As measured, Ge (Fd-3m) has a Knoop hardness of 7.65 GPa, a longitudinal speed of sound of 5400 m/s (low frequency), a transverse speed of sound of 3.2 km/s (cubic) and a Debye temperature of 374 K (pure). With DFT-PBE, we obtain for α-germanium a Vickers hardness (empirical estimate) of 6.675 GPa, a longitudinal speed of sound in a polycrystal of 4.863 km/s, a transverse speed of sound in a polycrystal of 2.964 km/s and an elastic Debye temperature of 338.1 K.
Experiment gives InSb (F-43m) a Vickers hardness of 2.2 GPa (sphalerite, 50 g load), a longitudinal speed of sound of 3.59 km/s (293 K), a transverse speed of sound of 1.91 km/s (293 K) and a Debye temperature of 200 K (zincblende, 0 K). With DFT-r2SCAN, we obtain for zinc blende indium(III) antimonide in No. 216 a Vickers hardness (empirical estimate) of 3.408 GPa, a longitudinal speed of sound in a polycrystal of 3.635 km/s, a transverse speed of sound in a polycrystal of 2.013 km/s and an elastic Debye temperature of 203.6 K.
With PW91, we obtain for Ge<sub>5</sub>C<sub>3</sub> in No. 215 (remark: doubtful) a Vickers hardness (empirical estimate) of 12.27 GPa, a longitudinal speed of sound in a polycrystal of 6.211 km/s, a transverse speed of sound in a polycrystal of 3.849 km/s and an elastic Debye temperature of 511.1 K.
As measured, AlP (F-43m) has a Knoop hardness of 500 kgf/mm² (zincblende) and a Debye temperature of 687 K (300 K). With GFN1-xTB (tight binding), we obtain for cubic aluminium phosphide a Vickers hardness (empirical estimate) of 5.714 GPa, a longitudinal speed of sound in a polycrystal of 7.361 km/s, a transverse speed of sound in a polycrystal of 4.114 km/s and an elastic Debye temperature of 490.2 K.
With PET-OMat-S (machine-learned potential), we obtain for zinc blende SnGe a Vickers hardness (empirical estimate) of 4.077 GPa, a longitudinal speed of sound in a polycrystal of 3.870 km/s, a transverse speed of sound in a polycrystal of 2.258 km/s and an elastic Debye temperature of 240.0 K.
Measurements on GaSb (F-43m) find a microindentation hardness of 469 kgf/mm² (zinc blende, 20 g load, PMT-3 microhardness tester), a longitudinal speed of sound of 4.26 km/s (298 K), a transverse speed of sound of 2.52 km/s and a Debye temperature of 265 K (bulk value). With PBEsol+D3, we obtain for gallium(III) antimonide-I a Vickers hardness (empirical estimate) of 4.632 GPa, a longitudinal speed of sound in a polycrystal of 4.072 km/s, a transverse speed of sound in a polycrystal of 2.348 km/s and an elastic Debye temperature of 253.9 K.
With PET-OMAD-S (machine-learned potential), we obtain for GeSn<sub>5</sub>N<sub>8</sub> in No. 216 a Vickers hardness (empirical estimate) of 16.21 GPa, a longitudinal speed of sound in a polycrystal of 6.655 km/s, a transverse speed of sound in a polycrystal of 3.833 km/s and an elastic Debye temperature of 544.1 K.
In the lab, Si (Fd-3m) shows a Knoop hardness of 1150 kgf/mm² (cubic, 298 K), a longitudinal speed of sound of 9050 m/s (average value), a transverse speed of sound of 5420 m/s (average value) and a Debye temperature of 645 K (diamond, 300 K). Calculations on c-elemental silicon with MACE-MPA-0 (machine-learned potential) yield a Vickers hardness (empirical estimate) of 7.424 GPa, a longitudinal speed of sound in a polycrystal of 8.158 km/s, a transverse speed of sound in a polycrystal of 4.641 km/s and an elastic Debye temperature of 561.8 K.
With GFN1-xTB (tight binding), we obtain for In4AsN3 in P-43m a Vickers hardness (empirical estimate) of 2.376 GPa, a longitudinal speed of sound in a polycrystal of 3.841 km/s, a transverse speed of sound in a polycrystal of 1.599 km/s and an elastic Debye temperature of 200.3 K.
Calculations on Ga<sub>4</sub>PN<sub>3</sub> in No. 215 with r2SCAN+SOC yield a Vickers hardness (empirical estimate) of 13.45 GPa, a longitudinal speed of sound in a polycrystal of 7.052 km/s, a transverse speed of sound in a polycrystal of 4.036 km/s and an elastic Debye temperature of 562.6 K.
Calculations on Ge<sub>5</sub>SiN<sub>8</sub> in No. 216 with PET-OMat-S (machine-learned potential) yield a Vickers hardness (empirical estimate) of 25.94 GPa, a longitudinal speed of sound in a polycrystal of 8.644 km/s, a transverse speed of sound in a polycrystal of 5.343 km/s and an elastic Debye temperature of 816.5 K.
Calculations on zinc-blende SiGe in F-43m with PET-OMAD-S (machine-learned potential) yield a Vickers hardness (empirical estimate) of 7.013 GPa, a longitudinal speed of sound in a polycrystal of 5.926 km/s, a transverse speed of sound in a polycrystal of 3.432 km/s and an elastic Debye temperature of 409.7 K.